Calculated properties

1. kesterite Cu2ZnSnSe4 [I-4], -0.75% biaxial strain in the (001) plane: r²SCAN energy difference ΔE with respect to the unstrained lattice 0.677 meV/atom, avg. in-plane stress (+ = tension) -0.574 GPa
2. ordered Si1.5Ge1.5N4 [R3]: GGA-PBEsol CBM effective mass 0.36 m0
3. TaRuO4 [P21/c], +1.2% uniaxial strain along [001]: GGA-PBEsol cell volume per atom 10 A^3/atom
4. Ta3Hf2C5 [C2/m]: SevenNet-0 (machine-learned potential) lowest Γ-point phonon frequency excluding acoustic modes (imaginary reported as negative) 76.59 1/cm
5. ordered Hf0.25Zr0.75O2 [Immm]: GGA-PBE (remark: doubtful) CBM effective mass 0.85 m0
6. Ga3PAs2 [P3m1]: r²SCAN elastic modulus C33 163.7 GPa, elastic modulus C44 44.32 GPa, Hill-averaged Poisson ratio 0.240, theoretical Vickers hardness (H_v, empirical model) 7.529 GPa, polycrystalline longitudinal sound velocity 5.460 km/s, transverse acoustic velocity v_T in polycrystalline form 3.195 km/s
7. ordered Sn0.5Si0.5O2 [C2/m], +2% biaxial strain in the (100) plane: GGA-PBEsol lattice parameter a 12.09 angstrom, lattice constant b 5.922 angstrom, unit-cell edge length c 8.294 angstrom, volumetric mass density 2.959 g cm⁻³, mean distance to the closest neighbouring atom 1.697 angstrom, shortest center-to-vertex distance in the Sn coordination polyhedron 1.912 angstrom
8. rhombohedral perovskite potassium niobium oxide, +1.6% biaxial strain in the (0001) plane, other dimensions held: PET-OMAD-S (machine-learned potential) lowest Γ-point phonon frequency excluding acoustic modes (imaginary reported as negative) 158.6 1/cm
9. bazirite (barium zirconium trisilicate), -4.5% biaxial strain in the (0001) plane: PET-MAD-S 1.6+D3(BJ) (machine-learned potential) cell volume per atom 13 A^3/atom
10. MnZnAl4Te8 [C2], -0.5% biaxial strain in the (001) plane: GGA-PBEsol largest single-site spin moment (m_max) 4.084 μB, energy difference ΔE with respect to the unstrained lattice 0.253 meV/atom, avg. in-plane stress (+ = tension) -0.271 GPa
11. cubic perovskite yttrium monoaluminate: MACE-MPA-0 (machine-learned potential) compression modulus 191 GPa; vs experiment: YAlO3 (Pnma): bulk modulus 192 GPa (isothermal equation of state from diffraction to 8.8 GPa)
12. simple cubic elemental bismuth: GGA-PBE volumetric mass density 9.876 g cm⁻³, mean distance to the closest neighbouring atom 3.275 angstrom, lattice parameter a 3.275 angstrom, average distance from the Bi site to its 6 nearest neighbors 3.275 angstrom; vs experiment: Bi (native bismuth, R-3m): density 9.8 g/cm³
13. RuNbO4 [Cmmm]: MACE-MPA-0 (machine-learned potential) cell volume per atom 12 A^3/atom
14. Al2AsSb [R3m]: PET-OMat-S+D3(BJ) (machine-learned potential) lowest Γ-point phonon frequency excluding acoustic modes (imaginary reported as negative) 52.97 1/cm
15. SiO2 (silicon dioxide) [Imma], +1.6% biaxial strain in the (100) plane, other dimensions held: CHGNet 0.3.0 (machine-learned potential) lowest Γ-point phonon frequency excluding acoustic modes (imaginary reported as negative) 73.52 1/cm
16. BaSr2Ni6O12 [P-6]: PBE+U ΔE_f -1.5 eV/atom
17. MnFePtCo9 [P3m1]: GGA-PBE ΔE_f 0.0 eV/atom
18. Ti2Pt2GeSi [P-4m2], +1.5% biaxial strain in the (001) plane, other dimensions held: PW91 energy difference ΔE with respect to the unstrained lattice 8.373 meV/atom, avg. in-plane stress (+ = tension) 4.931 GPa
19. SnReTe4 [P-6m2], at 3 GPa: HSEsol calculated band-gap energy 0.0 eV
20. zinc-blende cadmium(II) sulfide, -1.5% uniaxial strain along [001]: GGA-PBEsol lowest Γ-point phonon frequency excluding acoustic modes (imaginary reported as negative) 232.4 1/cm
21. matlockite-type CaFCl, +1.2% biaxial strain in the (100) plane: r²SCAN (remark: doubtful) direction-averaged hole mass m_h (harmonic mean) 6.452 m0
22. Mn2PdZn [P4/mmm], +2.4% biaxial strain in the (001) plane: GGA-PBE (remark: not the ground state) magnetic moment 2.0 μB/atom
23. WCr2B3 [Amm2], -2% biaxial strain in the (001) plane: GGA-PBEsol lattice parameter a 8.695 angstrom, lattice constant b 2.947 angstrom, unit-cell edge length c 8.150 angstrom, volumetric mass density 10.18 g cm⁻³, mean distance to the closest neighbouring atom 1.960 angstrom, shortest center-to-vertex distance in the B coordination polyhedron 1.729 angstrom
24. LaNiBN [P4/nmm]: GGA-PBEsol density of states within about 0.2 eV of the Fermi energy 0.413 states/eV per atom